Computed values

Compound, Space group, Case, Method, Remark, Result, observed
ordered MoS0.25Se1.75, Cm, -0.8% uniaxial strain along [010], PET-OMat-S+D3(BJ) (machine-learned potential), -, strain energy per atom 0.616 meV atom⁻¹; uniaxial stress (tension positive) -1.303 GPa, -
PbFCl-type ZrOS, -, -2% uniaxial strain along [110], PBE, -, strain energy per atom 4.488 meV atom⁻¹; uniaxial stress (tension positive) -5.271 GPa, -
Ti8Al4CN3, P-3m1, +1% biaxial strain in the (0001) plane, r2SCAN, -, a 3.031 angstrom; lattice parameter c 27.10 angstrom; calculated density 4.197 g/cm³; avg. NN distance rNN 2.278 angstrom; shortest center-to-vertex distance in the C coordination polyhedron 2.099 angstrom; first-shell C bond distance (max.) 2.099 angstrom, -
HfTi6N7, I4/mmm, +2% biaxial strain in the (001) plane, PBEsol, -, density of states within about 0.4 eV of the Fermi energy 0.420 states/eV per atom; strain energy per atom 15.54 meV atom⁻¹; half-trace of the in-plane stress tensor (compression negative) 12.31 GPa, -
TiMoSSe3, P3m1, -2% biaxial strain in the (0001) plane, GFN1-xTB (tight binding), doubtful: it relaxed to a cell whose proportions differ from the given one's by over 8%, calculated bandgap energy 0.00 eV, -
Ta2MoCo9, R-3m, +0.8% uniaxial strain along [0001], r2SCAN, -, calculated bandgap energy 0.00 eV, -
In3GaSe3S, P3m1, +1% biaxial strain in the (0001) plane, PBE+D3(BJ), -, a 3.967 angstrom; lattice parameter c 16.18 angstrom; calculated density 5.144 g/cm³; avg. NN distance rNN 2.596 angstrom; shortest center-to-vertex distance in the In coordination polyhedron 2.554 angstrom; first-shell In bond distance (max.) 2.788 angstrom, -
BaRbFe4As4, Cmmm, -, LDA, -, total DOS at the Fermi energy 0.890 states/eV per atom; largest single-site spin moment (m_max) 0.001 μB; near-EF spin polarization -47.67 %, -
Hg2ZnSe3, C2, -, PBE, -, softest optical mode frequency at q = 0 (negative if unstable) 30.17 1/cm, -
Pt3Pd, Cmmm, -1% uniaxial strain along [100], PBEsol, -, a 5.483 angstrom; unit-cell parameter b 7.855 angstrom; lattice parameter c 2.759 angstrom; calculated density 19.33 g/cm³; avg. NN distance rNN 2.741 angstrom; shortest center-to-vertex distance in the Pd coordination polyhedron 2.741 angstrom, -
PbSn9, C2, -, PBE+D3, -, total DOS at the Fermi energy 0.455 states/eV per atom, -
rocksalt TlBr, -, -, GW (G0W0@LDA), -, calculated smallest direct gap 3.134 eV, TlBr (Pm-3m): smallest direct gap = 3.02 eV
SnPt2S6, P-3m1, -2% biaxial strain in the (0001) plane, PET-OMat-S+D3(BJ) (machine-learned potential), -, atomic volume 18.7 Å³ per atom, -
PtB, P63/mmc, -, MACE-MPA-0 (machine-learned potential), -, atomic volume 10.9 Å³ per atom, volume = 9.91 Å³/atom (diffraction)
ZnS, P3m1, -, HSE06@PBE, -, calculated bandgap energy 3.17 eV, ZnS (phase not stated): band gap = 3.6 eV (bulk)
antiperovskite Ti3AlC, -, at 4 GPa, PBEsol, -, density of states within about 0.2 eV of the Fermi energy 0.561 states/eV per atom; direction-averaged Drude plasma frequency 3.181 eV; orientation-averaged ρλ product 15.63 10⁻¹⁶ Ω m², -
YScFe4, F-43m, -, PBEsol, -, net magnetic moment μ 0.89 μB/atom, -
Na2PtO3, Fddd, "-3% biaxial strain in the (001) plane, other dimensions held", PBE, doubtful, CBM effective mass 1.77 m0, -
V6NiSi, Pm-3, -, PBE, -, calculated density 6.321 g/cm³; avg. NN distance rNN 2.406 angstrom; a 4.689 angstrom; average distance from the Ni site to its 12 nearest neighbors 2.619 angstrom, -
Hf2ZrNbO8, Pmm2, "+1.5% biaxial strain in the (001) plane, other dimensions held", SevenNet-l3i5 (machine-learned potential), -, strain energy per atom 8.561 meV atom⁻¹; half-trace of the in-plane stress tensor (compression negative) 7.820 GPa, -
ZnGeAs2, R3m, -, r²SCAN+D3(BJ), doubtful: it includes the strain energy of another functional's geometry, ΔE (vs. I-42d phase) 72.98 meV atom⁻¹, -
CoRuGeSi, P4mm, "-3% biaxial strain in the (110) plane, other dimensions held", LDA, -, density of states within about 0.2 eV of the Fermi energy 0.656 states/eV per atom; mean Fermi speed 2.476 10⁵ m/s; strain energy per atom 41.28 meV atom⁻¹; half-trace of the in-plane stress tensor (compression negative) -19.41 GPa, -
PbMg5Se6, P3m1, -, MACE-MPA-0 (machine-learned potential), -, atomic volume 29.1 Å³ per atom, -
hexagonal CsFeF3, P63/mmc, -, PBE+U, -, a 6.304 angstrom; lattice parameter c 14.82 angstrom, "a = 6.16, c = 14.86 Å (6H, X-ray diffraction)"
InGaAlP3, Imm2, +1% biaxial strain in the (001) plane, revPBE, -, directionally averaged hole effective mass (harmonic mean) 0.223 m0; strain energy per atom 1.474 meV atom⁻¹; half-trace of the in-plane stress tensor (compression negative) 1.072 GPa, -
TiNb3, P2/m, -, PBEsol, -, average distance from the Ti site to its 14 nearest neighbors 2.996 angstrom, -
Mo3CB2, Amm2, -, PET-OMAD-S (machine-learned potential), without LO-TO splitting, top zone-centre optical mode 1172 1/cm, -
AgNbOH3, P-1, -, r2SCAN, -, calculated bandgap energy 0.00 eV, -
Ta2O5, Pbam, -, SCAN, doubtful: it includes the strain energy of another functional's geometry, enthalpy of formation -2.99 eV atom⁻¹, "Ta2O5 (phase not stated): formation enthalpy = -2089.2 kJ/mol, or -3.0933 eV/atom"
CuMn4O8, R-3m, on the lattice of LiMn4O8, PBEsol, -, net magnetic moment μ 0.85 μB/atom, -
CsTiBr3, P6_3/mmc, -, PBE, -, net magnetic moment μ 0.23 μB/atom, -
orthorhombic MgGeN2, Pna2_1, "-3% biaxial strain in the (001) plane, other dimensions held", LDA, -, calculated bandgap energy 3.39 eV, "MgGeN2 (Pna21): band gap = 4.28 eV (film, optical transmittance)"